Formula	Space group	System	Theory	Calculated VBM–CBM gap [eV]	experiment
AlTi2CN2	I4mm, no. 107	P = 8 GPa	OFR2	0.0	-
CsO2I	C2/c, no. 15	-	HSE06	3.0	-
RhCrCoSe4	Cm, no. 8	with the lattice vectors of CoTiRhSe4	r2SCAN	0.0	-
C6H11NO5	P1, no. 1	-	HSE06+D3	6.6	-
VTiTaC3	Imm2	-	rev-vdW-DF2	0.0	-
2H-TaLiSe2	P63/mmc, no. 194	-	GW (G0W0@PBE)	1.0	-
Ir3FeTa2	Cmmm, no. 65	with the lattice vectors of V2FeIr3	r2SCAN+rVV10	0.0	-
YMnFeGe2	I-4m2	+1.5% biaxial strain in the (001) plane, other dimensions held	PBEsol+DMFT	0.0	-
Ca2C	Fm-3m, no. 225	-	PBEsol	0.2	-
Ag	Im-3m	+1.2% uniaxial strain along [001]	PBEsol	0.0	unstrained Ag (Fm-3m): band gap 0 eV (a metal, no gap)
MnAuCsTe2	Cmme, no. 67	↑↑ spin arrangement	LDA+U	1.0	-
MnFe5GeGa	Amm2, no. 38	-	HSE06	0.0	-
Y2LaB6	R-3m, no. 166	+3% biaxial (0001) strain at constant perpendicular cell length	LDA	0.0	-
BiLa4S7	P-4m2, no. 115	P = 1 GPa	r2SCAN+SOC	0.0	-
V2SSe3	Pmn21, no. 31	+3% biaxial (001) strain at constant perpendicular cell length	r2SCAN+rVV10	0.0	-
Ga2AlIn5PAs7	Pm, no. 6	-3% biaxial strain parallel to (100)	evGW@r2SCAN	0.9	-
Sn2TaS6	R-3, no. 148	-	r2SCAN+rVV10+SOC	0.0	-
GeBi2Te4	R-3m, no. 166	+1% biaxial strain parallel to (10-10)	DSH	0.9	unstrained GeBi2Te4 (R-3m): band gap 0.2 eV
Ga2AlTe4	Fmm2	-	WC	0.0	-
C18H18Br2N2O2	P-1	at 2 GPa	sX-LDA	3.8	-
ZrBaF6	Fm-3m, no. 225	-	rSCAN	7.9	-
CuC2N3	Pnma	+2% biaxial strain in the (001) plane	AK13	3.2	-
spinel Cr2CdS4	Fd-3m, no. 227	-	HSE03	1.6	optical gap 1.6 eV (spinel, 298 K)
Hf2SnO	Fdd2	at 8 GPa	HSE06	0.0	-
Sc2O3	P63/mmc, no. 194	with the lattice vectors of Ga2O3	LC-ωPBE	10.5	unstrained Sc2O3 (cubic, Ia-3): band gap 6.0 eV
InTi3Zr3Hf	P3m1, no. 156	-	r2SCAN	0.0	-
Cs4RbCuSb2	R-3m	-	GLLB-SC	2.3	-
yuanjiangite (AuSn)	-	-	HSE12	0.0	band gap 0 eV (B8_1, a metal, no gap)
VAu6Zn	P4/mmm	-	rMS-RPBEl	0.0	-
BeRbAs	P63/mmc, no. 194	-	r2SCAN+D4	1.1	-
Zr2HfS3Se3	Cm, no. 8	+0.8% biaxial strain parallel to (001)	HLE16	1.1	-
BiAlAg2O4	P2/m, no. 10	-	revM11	6.9	-